Simulation summary

Within PBE0, LiI (Fm-3m) (remark: without LO-TO splitting) is found to have a highest optical phonon frequency at Γ of 118 cm-1. As measured, LiI (Fm-3m) has a highest zone-centre phonon of 144 cm⁻¹ (film, far-infrared transmission).